| Crystal | Symmetry | System | Functional | Remark | Result | expt. |
|---|---|---|---|---|---|---|
| C<sub>6</sub>H<sub>8</sub>N<sub>3</sub>O<sub>5</sub>Re | P-1, triclinic | - | r2SCAN+D3(BJ) | - | lattice parameter a 5.041 Å; cell length b 9.034 Å; unit-cell parameter c 10.49 Å; volumetric mass density 2.809 g/cm^3; average nearest-neighbor distance ⟨d<sub>NN</sub>⟩ 1.228 Å | - |
| BeP<sub>2</sub> (beryllium diphosphide) | P2<sub>1</sub>/c, monoclinic | (010) in-plane biaxial strain of +1% | HSE06 hybrid DFT | - | lattice parameter a 8.255 Å; cell length b 6.827 Å; unit-cell parameter c 7.119 Å; volumetric mass density 2.406 g/cm^3; average nearest-neighbor distance ⟨d<sub>NN</sub>⟩ 2.155 Å; shortest Be nearest-neighbour distance 2.138 Å | unstrained BeP2 (phase not stated): density = 2.49 g/cm³ |
| Ba<sub>4</sub>O<sub>9</sub>Ta<sub>2</sub> | P6<sub>3</sub>/m, hexagonal | pressurized to 4 GPa | r2SCAN meta-GGA | - | lattice parameter a 6.035 Å; unit-cell parameter c 16.15 Å; volumetric mass density 6.878 g/cm^3; average nearest-neighbor distance ⟨d<sub>NN</sub>⟩ 2.137 Å; shortest O nearest-neighbour distance 1.888 Å; distance from oxygen to the furthest atom in its first coordination sphere 2.139 Å | Ba4O9Ta2 (P63/m) at ambient pressure: a = 6.189, c = 16.128 Å (diffraction) |
| Ga<sub>2</sub>Ge<sub>2</sub>S<sub>5</sub> | P-3m1, trigonal | - | r2SCAN+rVV10 | - | lattice parameter a 3.630 Å; unit-cell parameter c 14.97 Å; volumetric mass density 4.325 g/cm^3; average nearest-neighbor distance ⟨d<sub>NN</sub>⟩ 2.502 Å | - |
| Cd<sub>2</sub>MgS<sub>6</sub>Zn<sub>3</sub> | P3m1, trigonal | (11-20) in-plane biaxial strain of +1% | HSE06 hybrid DFT | - | lattice parameter a 3.985 Å; unit-cell parameter c 19.77 Å; volumetric mass density 3.931 g/cm^3; average nearest-neighbor distance ⟨d<sub>NN</sub>⟩ 2.413 Å; shortest S nearest-neighbour distance 2.354 Å; distance from sulfur to the furthest atom in its first coordination sphere 2.551 Å | - |
| Ga<sub>2</sub>In<sub>4</sub>SSe<sub>5</sub> | P3m1, trigonal | - | HSE06+D3 | - | lattice parameter a 3.901 Å; volumetric mass density 5.130 g/cm^3; average nearest-neighbor distance ⟨d<sub>NN</sub>⟩ 2.559 Å; shortest S nearest-neighbour distance 2.520 Å; distance from sulfur to the furthest atom in its first coordination sphere 2.520 Å | - |
| MnNiN2 | I-42d | - | r2SCAN meta-GGA | - | lattice parameter a 4.281 Å; unit-cell parameter c 8.442 Å; volumetric mass density 6.082 g/cm^3; average nearest-neighbor distance ⟨d<sub>NN</sub>⟩ 1.817 Å | - |
| CdPb<sub>3</sub>S<sub>5</sub>Sn | R3m, rhombohedral | - | HSE06 hybrid DFT | - | lattice parameter a 4.121 Å; unit-cell parameter c 50.52 Å; volumetric mass density 6.793 g/cm^3; average nearest-neighbor distance ⟨d<sub>NN</sub>⟩ 2.889 Å | - |
| O<sub>9</sub>V<sub>4</sub> | Pnma, orthorhombic | ε_[010] = +1.5%, uniaxial | r2SCAN meta-GGA | - | lattice parameter a 17.38 Å; cell length b 3.675 Å; unit-cell parameter c 9.419 Å; volumetric mass density 3.840 g/cm^3; average nearest-neighbor distance ⟨d<sub>NN</sub>⟩ 1.743 Å; shortest O nearest-neighbour distance 1.642 Å | O9V4 (Pnma): a = 17.926, b = 3.631, c = 9.396 Å (diffraction, on the paper's own axes); unstrained O9V4 (orthorhombic, Pnma): density = 3.77 g/cm³ (X-ray density) |
| CoGeIrSc | F-43m, cubic | pressurized to 10 GPa | r2SCAN meta-GGA | - | lattice parameter a 6.032 Å; volumetric mass density 11.16 g/cm^3; average nearest-neighbor distance ⟨d<sub>NN</sub>⟩ 2.612 Å; shortest Ge nearest-neighbour distance 2.612 Å; distance from germanium to the furthest atom in its first coordination sphere 2.612 Å; volumetric strain -4.959 % | - |
| LaCuGe | P-6m2 | - | r2SCAN meta-GGA | - | lattice parameter a 4.239 Å; unit-cell parameter c 4.250 Å; volumetric mass density 6.907 g/cm^3; average nearest-neighbor distance ⟨d<sub>NN</sub>⟩ 2.712 Å; shortest La nearest-neighbour distance 3.241 Å; distance from lanthanum to the furthest atom in its first coordination sphere 3.241 Å | - |
| AlO<sub>4</sub>W | Immm, orthorhombic | pressurized to 10 GPa | r2SCAN meta-GGA | doubtful: the cells may differ in a second way, such as a distortion that only some of them made, so their differences needn't come from the stated change | lattice parameter a 6.319 Å; cell length b 6.278 Å; unit-cell parameter c 11.78 Å; volumetric mass density 7.809 g/cm^3; average nearest-neighbor distance ⟨d<sub>NN</sub>⟩ 1.893 Å; shortest W nearest-neighbour distance 1.891 Å | AlO4W (C2/m) at ambient pressure: density = 7.69 g/cm³ (single crystal) |
| O<sub>4</sub>Pb<sub>2</sub>Ti | I4/mmm, tetragonal | - | HSE06 hybrid DFT | - | lattice parameter a 3.896 Å; unit-cell parameter c 12.88 Å; volumetric mass density 8.941 g/cm^3; average nearest-neighbor distance ⟨d<sub>NN</sub>⟩ 2.128 Å; shortest O nearest-neighbour distance 1.948 Å; distance from oxygen to the furthest atom in its first coordination sphere 1.979 Å | - |
| CSi<sub>2</sub>Ti<sub>2</sub>V<sub>2</sub> | Cm, monoclinic | pressurized to 12 GPa | r2SCAN meta-GGA | - | lattice parameter a 9.800 Å; cell length b 2.934 Å; unit-cell parameter c 7.137 Å; volumetric mass density 5.085 g/cm^3; average nearest-neighbor distance ⟨d<sub>NN</sub>⟩ 2.136 Å; shortest Si nearest-neighbour distance 2.400 Å | - |
| BaYFe4P4 | P4/mmm | at 3 GPa | r2SCAN meta-GGA | - | lattice parameter a 3.783 Å; unit-cell parameter c 10.78 Å; volumetric mass density 6.176 g/cm^3; average nearest-neighbor distance ⟨d<sub>NN</sub>⟩ 2.362 Å; mean bond length between the Fe site and its 4 nearest neighbours 2.175 Å | - |
| CuNpOP | P4/nmm, tetragonal | - | DFT (PBEsol) | - | lattice parameter a 3.718 Å; unit-cell parameter c 8.058 Å; volumetric mass density 10.36 g/cm^3; average nearest-neighbor distance ⟨d<sub>NN</sub>⟩ 2.303 Å; shortest O nearest-neighbour distance 2.268 Å; distance from oxygen to the furthest atom in its first coordination sphere 2.268 Å | a = 3.773, c = 8.189 Å (100 K, diffraction) |
| HfO<sub>4</sub>W | P4/nmm, tetragonal | (001) in-plane biaxial strain of +1% | r2SCAN meta-GGA | - | lattice parameter a 3.584 Å; unit-cell parameter c 9.745 Å; volumetric mass density 11.31 g/cm^3; average nearest-neighbor distance ⟨d<sub>NN</sub>⟩ 2.159 Å; shortest O nearest-neighbour distance 2.145 Å; distance from oxygen to the furthest atom in its first coordination sphere 2.534 Å | - |
| cubic yttrium sesquioxide | - | - | r2SCAN meta-GGA | - | lattice parameter a 10.61 Å; volumetric mass density 5.021 g/cm^3; average nearest-neighbor distance ⟨d<sub>NN</sub>⟩ 2.251 Å | a = 10.6 Å (bixbyite, phase in directionally solidified NiO-Y2O3 eutectic, X-ray diffraction), density = 5.03 g/cm³ (bcc) |
| N<sub>5</sub>Nb<sub>2</sub>Ta<sub>2</sub>V | P-6m2, hexagonal | (0001) in-plane biaxial strain of +1.5% | r2SCAN meta-GGA | - | lattice parameter a 2.959 Å; unit-cell parameter c 14.10 Å; volumetric mass density 10.38 g/cm^3; average nearest-neighbor distance ⟨d<sub>NN</sub>⟩ 2.207 Å; shortest V nearest-neighbour distance 2.154 Å; distance from vanadium to the furthest atom in its first coordination sphere 2.154 Å | - |
| Bi<sub>3</sub>MnRh | Cmmm, orthorhombic | - | r2SCAN meta-GGA | - | lattice parameter a 8.938 Å; cell length b 14.01 Å; unit-cell parameter c 4.128 Å; volumetric mass density 10.08 g/cm^3; average nearest-neighbor distance ⟨d<sub>NN</sub>⟩ 2.768 Å | a = 8.84, b = 13.653, c = 4.116 Å (orthorhombic layered, 100 K, neutron powder diffraction, on the paper's own axes) |
| S<sub>3</sub>Sc<sub>4</sub> | Cmmm, orthorhombic | - | r2SCAN meta-GGA | - | lattice parameter a 7.240 Å; cell length b 10.21 Å; unit-cell parameter c 3.642 Å; volumetric mass density 3.404 g/cm^3; average nearest-neighbor distance ⟨d<sub>NN</sub>⟩ 2.553 Å; shortest Sc nearest-neighbour distance 2.551 Å | - |
| Ba<sub>2</sub>SiO<sub>4</sub> (dibarium silicate) | P2<sub>1</sub>/m, monoclinic | (100) in-plane biaxial strain of -3.6% | HSE06 hybrid DFT | - | lattice parameter a 6.039 Å; cell length b 5.517 Å; unit-cell parameter c 7.498 Å; volumetric mass density 5.006 g/cm^3; average nearest-neighbor distance ⟨d<sub>NN</sub>⟩ 1.919 Å; shortest Si nearest-neighbour distance 1.628 Å | unstrained Ba2SiO4 (Pnma): density = 5.4 g/cm³ |
| Co<sub>9</sub>HfZr<sub>2</sub> | R-3m, rhombohedral | (0001) in-plane biaxial strain of +2% | r2SCAN meta-GGA | - | lattice parameter a 4.819 Å; unit-cell parameter c 23.17 Å; volumetric mass density 9.528 g/cm^3; average nearest-neighbor distance ⟨d<sub>NN</sub>⟩ 2.454 Å; shortest Hf nearest-neighbour distance 2.783 Å; distance from hafnium to the furthest atom in its first coordination sphere 3.205 Å | - |
| Co3Ge2S2 | R-3m | - | DFT (PBEsol) | - | lattice parameter a 5.107 Å; unit-cell parameter c 12.30 Å; volumetric mass density 6.923 g/cm^3; average nearest-neighbor distance ⟨d<sub>NN</sub>⟩ 2.244 Å | - |